Calculated properties

Formula & Symmetry & System & observed & Theory & Remark & Result \\
\hline
TiWTaC3 & Imm2 & neutral carbon vacancy (VC) (site 3 of 3), 30-atom cell, μ_i = μ_i(pure element) & - & MACE-MPA-0 (machine-learned potential) & - & formation energy -0.16 eV \\
InAl4Sb5 & Imm2 & - & - & HSE06 hybrid DFT & - & calculated band gap 1.57 eV \\
cesium lead bromide(100) surface & I4/mcm & 8.3-Å-thick slab & - & DFT-LDA & doubtful: it includes the strain energy of another functional's geometry & surface energy 0.17 J/m2 \\
ZrOsP & P31m & As substituting for P (next to 6 Os and 3 Zr), 1 in 9 & - & r2SCAN meta-GGA & doubtful: the average over energy may be far from the value at the Fermi level itself, and can even change the other way & density of states within about 0.4 eV of the Fermi level 0.434 states/eV per atom \\
B2NP & R3m & Si substituting for B (next to 1 N), 1 in 14 & - & mBJ & - & calculated widest gap near the Fermi level 0.745 eV; calculated gap between filled and empty levels 0.000 eV \\
zirconium nitride(10-10) surface & P63/mmc & 5.5-Å-thick slab & - & PET-OMat-S (machine-learned potential) & - & surface energy 1.45 J/m2 \\
Sn2CGe & P3m1 & - & - & PW91 & - & density of states within about 0.4 eV of the Fermi level 0.224 states/eV per atom \\
indium disilicate(110) surface & C2/m & 15.7-Å-thick slab & - & GGA-PBEsol & - & ionization potential 7.29 eV \\
CePd2Si2 & I4/mmm & silicon-site aluminum (AlSi), 1-in-10 doping, with -1.6% equibiaxial strain parallel to (001) & - & r2SCAN meta-GGA & doubtful: it includes the strain energy of another functional's geometry & substitution energy 0.30 eV \\
CdZn2S3 & P3m1 & neutral Zn vacancy (site 2 of 4), 36-atom cell, from the pure elements & - & PET-MAD-S 1.6 (machine-learned potential) & - & formation energy 4.63 eV \\
zirconium germanate & P21/c & - & ZrGeO4 (I41/a): bulk modulus = 238 GPa (high-pressure angle-dispersive powder X-ray diffraction) & rigid-ion Morse (force field) & - & bulk modulus 290 GPa \\
BaAg2As2(100) surface & I4/mmm & 6.7-Å-thick slab & - & GGA-PBE & doubtful: it includes the strain energy of another functional's geometry & surface energy 0.81 J/m2 \\
As4Te3Se3 & - & sheet & - & HSE06@PBE & doubtful & electron affinity 3.35 eV \\
Ga6Te2Se3S & - & 2D slab & - & HSE06 hybrid DFT & doubtful: the run may have ended in a false, metastable or unconverged electronic or spin state & ionization potential 6.11 eV \\
bismuth oxide(0001) surface & R-3c & 4.6-Å-thick slab & bulk Bi2O3 (β, tetragonal, P-421c): band gap = 2.58 eV & HSE06@PBE & - & calculated smallest direct gap 2.864 eV \\
TiMo2VTe8 & Pm & - & - & DFT-LDA & - & density of states within about 0.4 eV of the Fermi level 0.531 states/eV per atom \\